Task: estimate the HSE06 hybrid DFT result for In2CaO4 (space group No. 62).
Answer: theoretical lowest direct bandgap 3.53 eV
Experiment gives In2CaO4 (Pnma) a band gap of 3.88 eV (orthorhombic, powder, diffuse reflectance).

Task: estimate the r²SCAN+rVV10 result for VRbN2 (space group No. 122).
Answer: theoretical band gap 0.9 eV

Q: What does r²SCAN+U give for ZnCo3Fe8O16 (space group P1)?
A: The cell volume per atom is 11 Å³ per atom.

Task: estimate the r2SCAN meta-GGA result for RhAuSn2 (space group P-3m1).
Answer: bulk modulus B 119 GPa

Task: estimate the r²SCANh result for BiZn8O14B2H3 (space group No. 5).
Answer: formation energy per atom -1.6 eV per atom

Task: estimate the r2SCAN meta-GGA result for Sc6Se2S(001) (space group No. 14).
Answer: surface formation energy 1.1 J m⁻²

Task: estimate the r²SCAN, against HSE06's band edges result for interstitial hydrogen in alpha-Mo3Bi2O12.
Answer: formation energy of H_i⁺ at the VBM relative to H2 gas -2.07 eV

Task: estimate the r2SCAN meta-GGA result for the (221) surface of Nd3AlC (space group Pm-3m).
Answer: surface formation energy 1.0 J m⁻²

Q: What does r²SCAN+rVV10 give for pyrite-type CdSe2 (space group Pa-3)?
A: The mass density is 6.14 g/cm3, the formation energy ΔE_cp relative to the most competing phases is 18 meV per atom and the E_coh is 2.71 eV per atom.

Q: What does HSEsol give for Ga2Sr3O6 (space group No. 161)?
A: The net spin moment is 0.0 Bohr magnetons per atom.

Q: What does HSE06+D3 give for Sn8(SCN)7(SeCN)F8 (space group Cm)?
A: The theoretical band gap is 3.5 eV.

Task: estimate the r2SCAN meta-GGA result for WV4Ti(010) (space group No. 12).
Answer: electron work function 4.8 eV

Q: What does r2SCAN meta-GGA give for interstitial oxygen in Ti2S (space group No. 58)?
A: The binding energy of an extra oxygen atom to the host lattice is 4.91 eV, the volume change on inserting one O atom is 1.8 Å3 and the Δμ_tot of the cell upon incorporation of a single O atom is 0.00 Bohr magnetons.

Q: What does HSE06 hybrid DFT give for 2H-WSe2?
A: The theoretical band gap is 1.5 eV.
In experiments on WSe2 (P63/mmc), the band gap is 1.2 eV (indirect).

Task: estimate the r²SCAN+rVV10 result for alpha-Cd3P2 (space group No. 137).
Answer: mass density 5.65 g/cm3, formation energy ΔE_cp relative to the most competing phases -17 meV per atom and E_coh 2.34 eV per atom
Measurements on it find a density of 5.6 g/cm³ (300 K, X-ray).

Q: What does r2SCAN meta-GGA give for ZnRh2Si(110) (space group No. 225)?
A: The electron work function is 5.0 eV.